- (001) Ca3AsN surface (Pnma): DFT-r2SCAN (remark: may be polar) surface energy 1.11 J/m2
- cubic pyrochlore Y2Ge2O7: r²SCAN+rVV10 volume 11.0 Å³/atom [measured: Y2Ge2O7 (P41212): volume = 13.02 Å³/atom (diffraction)]